{"compound": "Ag2ZnSnS4", "space_group": "No. 82", "system": "pressurized to 2 GPa", "method": "DFT (PBEsol)", "volume [Å³/atom]": 22}
{"compound": "CsK2Rb2F5", "space_group": "C2/m", "method": "PBEsol+D3(BJ)", "formation energy [eV/atom]": -3.0}
{"compound": "LiSc2BiO6", "space_group": "No. 146", "method": "r2SCAN+D3(BJ)", "formation energy [eV/atom]": -2.6}
{"compound": "zincblende SiGe", "system": "shear strain of +4.5% between the [001] and [110] directions", "method": "vdW-DF3-opt2", "energy relative to the unstrained cell [meV/atom]": 9.332, "shear stress [GPa]": 3.093}
{"compound": "BiGaO2S", "space_group": "P4mm", "method": "DFT (LDA)", "volume [Å³/atom]": 16}
{"compound": "Cu3AlNi2", "space_group": "No. 156", "system": "lattice fixed to that of Ru3AlNi2", "method": "DFT (PBEsol)", "magnetic moment [μB/atom]": 0.1}
{"compound": "WMoGe2Si2", "space_group": "No. 38", "method": "HSEsol", "density of states within about 0.2 eV of the Fermi level [states/eV per atom]": 0.060}
{"compound": "MgAg2Al2", "space_group": "No. 12", "system": "(001) in-plane biaxial strain of +3.6%", "method": "hybrid DFT (HSE06)", "lowest optical phonon at the zone centre (negative if imaginary) [cm⁻¹]": 52.27}
{"compound": "Zr3MnO", "space_group": "Pm-3m", "system": "-3% uniaxial strain along [110]", "method": "DFT (PBEsol)", "magnetic moment [μB/atom]": 0.5}
{"compound": "TiCuZnSn", "space_group": "No. 47", "method": "DFT (PBEsol)", "bulk modulus [GPa]": 120}
{"compound": "IrSn", "space_group": "No. 63", "method": "hybrid DFT (HSE06)", "volume [Å³/atom]": 19, "experiment": "IrSn (P63/mmc): volume 19.05 Å³/atom (diffraction)"}
{"compound": "RbTaSI2Cl2", "space_group": "No. 5", "method": "DFT (PBEsol)", "volume [Å³/atom]": 34}
{"compound": "HgAlSI", "space_group": "P3m1", "method": "DFT (PBEsol)", "remark": "doubtful: it relaxed to a cell whose proportions differ from the given one's by over 8%", "volume [Å³/atom]": 29}
{"compound": "ScNbCr4", "space_group": "No. 216", "method": "DFT (r2SCAN)", "lowest optical phonon at the zone centre (negative if imaginary) [cm⁻¹]": 199.1}
{"compound": "In5GaAs2Bi4", "space_group": "No. 5", "method": "HISS", "volume [Å³/atom]": 33}
{"compound": "Rb2PdOSe", "space_group": "No. 44", "method": "DFT (PBEsol)", "remark": "doubtful: differences from other cells or methods may come from unequal k-meshes, smearings or other settings", "mean electronic relative permittivity": 5.537}
{"compound": "TeBr3", "space_group": "Cm", "method": "optB88-vdW", "remark": "without LO-TO splitting", "highest zone-center phonon [cm-1]": 208}
{"compound": "Ag2CdI4", "space_group": "No. 121", "system": "(100) in-plane biaxial strain of +2.4%", "method": "DFT (LDA)", "theoretical band gap [eV]": 1.5}
{"compound": "Sr2OsGa", "space_group": "No. 160", "method": "DFT (PBEsol)", "lowest optical phonon at the zone centre (negative if imaginary) [cm⁻¹]": 77.24, "resistivity from phonons at 300 K (in the basal plane) [μΩ cm]": 26.23, "resistivity from phonons at 300 K (along c) [μΩ cm]": 30.37, "electron-phonon coupling constant λ": 0.250, "electrons' mean free path at 300 K [nm]": 8.444}
{"compound": "SrThCl6", "space_group": "No. 148", "method": "SevenNet-0 (machine-learned potential)", "remark": "doubtful: it relaxed to a cell whose proportions differ from the given one's by over 8%", "lowest optical phonon at the zone centre (negative if imaginary) [cm⁻¹]": 40.42}
{"compound": "Y4AlGa3O12", "space_group": "No. 2", "method": "DFT (r2SCAN)", "highest zone-centre vibration of the computed cell [cm⁻¹]": 692.2, "energy of mixing from YGaO3 and YAlO3 in the Pnma structure [meV/atom]": 3.998}
{"compound": "Li2TlAsS4", "space_group": "No. 121", "method": "DFT (PBEsol)", "shear modulus (Hill average) [GPa]": 14.22, "Young's modulus (Hill average) [GPa]": 36.98, "elastic constant C11 [GPa]": 60.80, "elastic constant C12 [GPa]": 33.18, "elastic constant C13 [GPa]": 19.04}
{"compound": "AcLu3O6", "space_group": "Cm", "method": "optB88-vdW", "remark": "doubtful: it includes the strain energy of another functional's geometry", "formation energy [eV/atom]": -3.7}
{"compound": "TaTiW6", "space_group": "Cmmm", "method": "DFT (PBEsol)", "density of states within about 0.2 eV of the Fermi level [states/eV per atom]": 0.547, "shear modulus (Hill average) [GPa]": 108.9, "Young's modulus (Hill average) [GPa]": 289.3, "Poisson's ratio (Hill average)": 0.328, "longitudinal speed of sound in a polycrystal [km/s]": 4.929, "transverse speed of sound in a polycrystal [km/s]": 2.494}